Simulation summary

According to DFT-PBEsol, the Hf2MgO5(001) surface (Cmcm) (5.2 Å thick film) has a calculated energy gap of 3.28 eV. At the DFT-HSE06 level, Cu4CaSb2 (P42/mnm) shows a calculated energy gap of 0.00 eV. According to rev-vdW-DF2, ordered W0.5Mo0.5S2 (Cm) has a calculated energy gap of 0.90 eV. Measurements on W0.5Mo0.5S2 (alloy, P63/mmc) find a band gap of 1.4 eV (photoluminescence at ambient conditions). At the DFT-PBEsol level, a slab model of the (001) surface of ZrGe3 (about 10 Å thick, with hafnium in place of the outermost zirconium) shows a calculated energy gap of 0.00 eV. At the DFT-HSE06 level, the AlAu5Mg4(101) surface (P4/mmm) (12.7 Å thick film) shows a calculated energy gap of 0.00 eV. At the r2SCAN+SOC level, ordered Mg0.5Hg0.5F (R-3m) shows a calculated energy gap of 0.00 eV. At the DFT-HSE06 level, SrCaSb2O2Se3 (Cm) shows a calculated energy gap of 1.03 eV. At the BEEF-vdW level, the Co2Ir2Ru(0001) surface (R-3m) (10.5 Å thick film) shows a calculated energy gap of 0.00 eV. According to DFT-HSE06, the (010) surface of MgCd3S2Te2 (Cm) (10.9 Å film) has a calculated energy gap of 2.53 eV. According to DFT-r2SCAN, the (10-10) surface of Zr3Ti3SiAs2 (P-62m) (12.0 Å film) has a calculated energy gap of 0.00 eV. At the rMS-RPBEl level, the SnHg2Rb2I4(101) surface (I4/mmm) (12.5 Å thick film) shows a calculated energy gap of 0.63 eV. At the r2SCAN+rVV10 level, the (001) surface of VCr2Pt8 (Immm) (5.8 Å film) shows a calculated energy gap of 0.00 eV. At the DFT-HSE06 level, the (11-20) surface of HgAsP (R3m) (7.0 Å film) shows a calculated energy gap of 0.43 eV. According to DFT-HSE06, the Al3Cr(0001) surface (P63/mmc) (6.8 Å thick film) has a calculated energy gap of 0.00 eV. According to HSE12s, VWZr2C4 (R3m) has a calculated energy gap of 0.00 eV. At the HSE12s level, the Pd4Pt5Ru(110) surface (P4/mmm) (5.8 Å thick film) shows a calculated energy gap of 0.00 eV.